Calculated properties

Formula  Space group  Case  Functional  Remark  Result  experiment
CdBa₂ (110) surface  I4/mmm  thickness t = 17.8 Å  PBEsol+SOC  -  surface formation energy 0.43 J m-2  -
NiFe₂As (100) surface  I4/mmm  thickness t = 5.2 Å  r2SCAN  -  ⟨dNN⟩ 2.457 angstrom; separation of the film's two opposite outermost atomic planes 3.539 angstrom; minimum interatomic distance 2.344 angstrom  -
La₂C₂O (010) surface  C2/c  thickness t = 4.3 Å  HSE12s  -  electronic density of states near the Fermi level (within about 0.2 eV) 0.357 states/eV per atom  -
ZnPdPtSc (100) surface  I4̄m2  thickness t = 4.1 Å  PET-OMAD-S (machine-learned potential)  -  surface formation energy 1.52 J m-2  -
plumbous oxide  P6₃mc  nanosheet, 2-layer-thick film  vdW-DF-cx  -  conduction-band effective mass 0.61 m_e  -
Cu₃Pt  P6₃/mmc  -  r2SCAN  -  electronic density of states near the Fermi level (within about 0.4 eV) 0.371 states/eV per atom  -
ZnRh₂Nb  I4/mmm  -  PET-MAD-S 1.6 (machine-learned potential)  doubtful: it relaxed to a cell whose proportions differ from the given one's by over 8%  enthalpy of formation -0.60 eV per atom  -
VZr₂Hf₂N₅ (100) surface  C2/m  thickness t = 13.7 Å  r2SCAN  -  ⟨dNN⟩ 2.153 angstrom; separation of the film's two opposite outermost atomic planes 12.54 angstrom; minimum interatomic distance 1.998 angstrom  -
CuAuF₆  R3̄  -  PET-MAD-S 1.6+D3(BJ) (machine-learned potential)  -  compression modulus 26 GPa  -
PtCo₂  -  (001)-oriented film, ~11 Å thick  PBEsol+SOC  -  theoretical Eg 0.00 eV  -
TaNb5AsP5  P1  Pb substituting for As, 1 in 4  r2SCAN+SOC  doubtful: it includes the strain energy of another functional's geometry  ΔE_sub 3.57 eV  -
VBa₂S₄  P2₁/m  -  HSE12  -  electronic density of states near the Fermi level (within about 0.4 eV) 0.000 states/eV per atom; largest local spin magnetic moment μ_spin 0.950 Bohr magnetons  -
ordered PtSSe₀.₇₅Te₀.₂₅  Pm  Bi on the S site (Bi_S) (site 3 of 4), 1/8 substitution  mBEEF  -  electronic density of states near the Fermi level (within about 0.4 eV) 0.239 states/eV per atom  -
beta-gallium monoselenide  P6₃/mmc  Pt on the Se site (Pt_Se), 1/16 substitution  HSE06+D3(BJ)  -  theoretical max. energy gap near EF 1.379 eV; theoretical gap between the highest occupied and lowest unoccupied levels 1.379 eV  undoped GaSe (P63/mmc): band gap = 2.0 eV
YAuBi2  -  (101) film, about 8 Å thick ({112} on the underlying tetragonal axes)  BEEF-vdW  -  work function φ 4.30 eV  -
Al₄Cu₃Ir₄Mo (100) surface  C2  thickness t = 8.1 Å  r2SCAN  -  ⟨dNN⟩ 2.513 angstrom; separation of the film's two opposite outermost atomic planes 6.888 angstrom; minimum interatomic distance 2.464 angstrom  -